1. BeCsAs in #187: GW (G₀W₀@PBE) calculated lowest direct band-gap energy E_dir 1.816 eV
2. SnGeBi2S5 in #160: r2SCAN+rVV10 E_f -0.40 eV atom⁻¹
3. BaMgAsH in P3m1: DFT-PBEsol static dielectric constant ε0 15.6
4. InHf2C in #160: PET-OMAD-S (machine-learned potential) (remark: without LO-TO splitting) highest Γ-point phonon frequency 601 cm-1
5. Heusler SnFe2Ti, applied [001]–[110] shear of +3.6%: DFT-PBEsol average DOS within approximately ±0.2 eV of the Fermi level 0.260 states/eV per atom, mean Fermi speed 1.543 10⁵ m/s, energy relative to the unstrained structure 6.374 meV per atom, shearing stress 4.276 GPa
6. Zr3TeS3Se2 in Cm: DFT (LDA) average DOS within approximately ±0.4 eV of the Fermi level 0.213 states/eV per atom, ΔH_mix relative to Zr3S4Se2 (Cm) and Zr3Te4Se2 (Cm) 11.13 meV per atom
7. CdP2 in #98: DFT (LDA) V/N 20.9 A^3/atom [experimental value: CdP2 (Pna21): volume = 23.07 Å³/atom (diffraction)]
8. NbTaSr2O7 in #8: DFT-PBEsol static dielectric constant ε0 10.6